PbBeS2 (space group P3m1, trigonal) was studied in MACE-MPA-0 (machine-learned potential) (remark: doubtful: it relaxed to a cell whose proportions differ from the given one's by over 8%), where its atomic volume equals 22.6 Å³ per atom.
Within DFT (PBEsol), CoPdNi2Si8 (space group Cm, monoclinic) (+1.6% equibiaxial strain in (010)) is found to have an atomic volume of 13.7 Å³ per atom.
Within PET-OMat-S+D3(BJ) (machine-learned potential), K3Cl2Br (space group Immm, orthorhombic) is found to have an atomic volume of 32.3 Å³ per atom.
Zr2TiSiO8 (space group Cmmm, orthorhombic) ([100] axis strained uniaxially by -1%) was studied in DFT (PBE), where its atomic volume equals 11.1 Å³ per atom.
Within DFT (PBEsol), MgCdSnGeO6 (space group R3, rhombohedral) (-1.5% equibiaxial strain in (0001)) is found to have an atomic volume of 10.8 Å³ per atom.
Within MACE-MPA-0 (machine-learned potential), Li2PbNAs (space group P4/mmm, tetragonal) (-1% equibiaxial strain in (001)) is found to have an atomic volume of 16.1 Å³ per atom.
rock-salt LaSe was studied in MACE-MPA-0 (machine-learned potential), where its atomic volume equals 28.4 Å³ per atom. In experiments on it, the volume is 27.60 Å³/atom (diffraction).
cubic ZrN was studied in r2SCAN+rVV10, where its atomic volume equals 12.0 Å³ per atom. When ZrN (Fm-3m) is measured, the volume is 11.99 Å³/atom (diffraction).